Crystal  Symmetry  Case  lab value  Theory  Calculated band gap [eV]
cubic AuCu<sub>4</sub>Sb  F-43m  -  -  TM  0.00
Mg3N2  P63/mmc  -2.25% biaxial strain in the (0001) plane  unstrained Mg3N2 (Ia-3): band gap = 2.8 eV  HSE06  2.61
ZrSe2  I-42d  -  ZrSe2 (1T, P-3m1): band gap = 1.1 eV  LDA  1.22
tetragonal LuSc<sub>3</sub>S<sub>4</sub>F<sub>4</sub>  I4mm  under biaxial strain of +0.75% in the (110) plane  -  PBEsol  0.59
Ba2LiAgP2  C2/m  -  -  SCAN0  2.06
Sc2HfS4  Cmmm  -  -  HSE06  0.00
trigonal SrMg<sub>2</sub>N<sub>2</sub>  P-3m1  -  -  PBEsol  1.83
tetragonal Ta<sub>4</sub>CoP  I422  -  -  HISS  0.00
rhombohedral Ru<sub>2</sub>Pt<sub>3</sub>  R-3m  under biaxial strain of +2.4% in the (0001) plane  -  r2SCAN+SOC  0.00
rhombohedral Pb<sub>3</sub>Zn<sub>2</sub>Se<sub>2</sub>Te<sub>3</sub>  R3m  at the lattice parameters of Hg<sub>3</sub>Zn<sub>2</sub>Se<sub>2</sub>Te<sub>3</sub>  -  HSE06  0.57
trigonal Mg<sub>6</sub>Ag<sub>2</sub>Pd  P-3m1  at the lattice parameters of Mg<sub>6</sub>Rh<sub>2</sub>Pd  -  HSE06  0.00
tetragonal ZrRh<sub>2</sub>Au  P4/mmm  -  -  r²SCAN  0.00
tetragonal hafnium titanate (HfTiO<sub>4</sub>)  I4<sub>1</sub>/amd  -  HfTiO4 (orthorhombic, Pbcn): optical gap = 3.42 eV (film, annealed, indirect allowed transition, XPS Hf:Ti 0.38:0.62, optical absorption)  r²SCAN  4.05
tetragonal Ti<sub>4</sub>Ni<sub>4</sub>In<sub>2</sub>SbAs  I-4  -  -  TASK  0.62
rhombohedral molybdenum triboride (MoB<sub>3</sub>)  R-3m  (0001) plane strained biaxially by +2.4%, remaining dimensions unchanged  -  HSE06  0.00
monoclinic PbSiC  Cm  -  -  rev-vdW-DF2  0.00